Calculated properties

formula  symmetry  system  method  remark  result  measured
In6Se5S  -  sheet, -2% uniaxial strain along a shortest lattice vector  r²SCAN+D3(BJ)  -  electron affinity χ 4.16 eV  -
ordered Hf0.75Zr0.25S2  C2/m  -0.8% uniaxial strain along [001]  PBE+D3(BJ)  -  longest S bond length in the first coordination shell 2.553 Å; mean transverse normal strain 0.137 %  -
MoVN2  P-3m1  -2.4% biaxial strain in the (0001) plane  GGA-PBEsol  -  lattice strain Δd/d0 of the (0001) planes 1.149 %  -
Cu2InGaO4  P2/m  -  MACE-MPA-0 (machine-learned potential)  -  mean atomic volume 12.9 A^3/atom  -
Pb4SnSSe4  C2/m  -  PET-OMat-S (machine-learned potential)  -  compression modulus 46 GPa  -
MoSe2  -  sheet, -2% biaxial strain in its plane  MACE-MPA-0+D3(BJ) (machine-learned potential)  -  lowest zone-center optical phonon frequency (negative if imaginary) 158.8 cm-1  -
CsCl-type LaZn  Pm-3m  -  r²SCAN  -  mean atomic volume 26.4 A^3/atom  volume = 26.37 Å³/atom (diffraction)
AlGaAsSb  R3m  +2.4% biaxial strain in the (0001) plane, other dimensions held  GGA-PBEsol  -  energy difference ΔE with respect to the unstrained lattice 12.02 meV per atom; avg. in-plane stress (+ = tension) 2.997 GPa  -
Co3Ca2LiO6  Fmmm  -  PBE+U  -  magnetization M 0.00 μB per atom  -
Ni21Dy2B6  Fm-3m  -  GGA-PBE  -  lattice parameter along the a axis 10.65 Å  -
Pd3Rb2Se4  Fddd  -  PET-MAD-S 1.6 (machine-learned potential)  -  enthalpy of formation -0.84 eV atom⁻¹  -
HfTiS3Se  P3m1  -  PBE+D3(BJ)  -  enthalpy of formation -1.46 eV atom⁻¹  -
BiKO2  R-3m  -  GGA-PBE  -  hole eff. mass (directional harmonic avg.) 2.551 m_e  -
hexagonal WC  P-6m2  -  r²SCAN  -  mean atomic volume 10.4 A^3/atom  volume = 10.32 Å³/atom (diffraction)
rock-salt YSe  Fm-3m  -2% biaxial strain in the (001) plane  GGA-PBE  without LO-TO splitting  maximum zone-center phonon frequency (no LO-TO splitting) 225 cm-1  -
cubic tantalum(IV) carbide  -  at 3 GPa  PET-OMAD-S (machine-learned potential)  -  mean atomic volume 10.8 A^3/atom  TaC (Fm-3m) at ambient pressure: volume = 11.04 Å³/atom (diffraction)
Nb2Ti3W3N8  P3m1  +2% biaxial strain in the (0001) plane  r²SCAN  -  density of states N(E) averaged over approximately EF ± 0.4 eV 0.335 states/eV per atom; energy difference ΔE with respect to the unstrained lattice 17.68 meV per atom; avg. in-plane stress (+ = tension) 13.79 GPa  -
AlBN2  Imm2  -0.8% uniaxial strain along [010]  PBE+D3(BJ)  -  mean atomic volume 9.5 A^3/atom  -
Pb2SnTiO6  Pmm2  -  GGA-PBE  -  me* 0.82 m_e  -
wurtzite mercury(II) telluride  P63mc  -  GGA-PBEsol  -  mean atomic volume 34.6 A^3/atom  HgTe (F-43m): volume = 33.50 Å³/atom (diffraction)
HgCdSTe  R3m  +3% biaxial strain in the (0001) plane  GGA-PBE  without LO-TO splitting  maximum zone-center phonon frequency (no LO-TO splitting) 239 cm-1  -
Ti4LaBa2NaO12  P4/mmm  -  GGA-PBE  doubtful  hole eff. mass (directional harmonic avg.) 2.219 m_e  -
InCu7O4  P2/m  -  MACE-MPA-0 (machine-learned potential)  -  Voigt–Reuss–Hill shear modulus 9.81 GPa; Hill-averaged Young's modulus 28.06 GPa; Hill-averaged Poisson ratio 0.430; polycrystalline longitudinal sound velocity 3.631 km s⁻¹; transverse acoustic velocity vT in polycrystalline form 1.273 km s⁻¹; Debye temperature from elastic constants 177.7 K  -
scandium orthoaluminate  R32  +2% biaxial strain in the (0001) plane  PET-OMAD-S+D3(BJ) (machine-learned potential)  -  energy difference ΔE with respect to the unstrained lattice 10.52 meV per atom; avg. in-plane stress (+ = tension) 8.510 GPa  -
Ca2TeO5  C2/c  -  SevenNet-0 (machine-learned potential)  -  mean atomic volume 13.3 A^3/atom  -
WCrN2  P-62m  -  MACE-MPA-0 (machine-learned potential)  -  mean atomic volume 9.1 A^3/atom  -
La2SbO2  I4/mmm  on the lattice of La2BiO2  r²SCAN+rVV10  -  density of states N(E) averaged over approximately EF ± 0.2 eV 0.168 states/eV per atom  -
AuAsO2  R-3m  -  GGA-PBE  -  me* 0.42 m_e  -
TiMo3N4  P-6m2  -  PET-MAD-S 1.6 (machine-learned potential)  -  lowest zone-center optical phonon frequency (negative if imaginary) 113.8 cm-1  -
D022 Ni3V  -  -  GGA-PBEsol  -  enthalpy of formation -0.27 eV atom⁻¹  -
Nb3Ru2N5  R-3m  at 3 GPa  GGA-PBE  -  mean atomic volume 10.3 A^3/atom  -
CoCrB2  Pmn21  -  DFT-LDA  -  density of states N(E) averaged over approximately EF ± 0.2 eV 0.862 states/eV per atom  -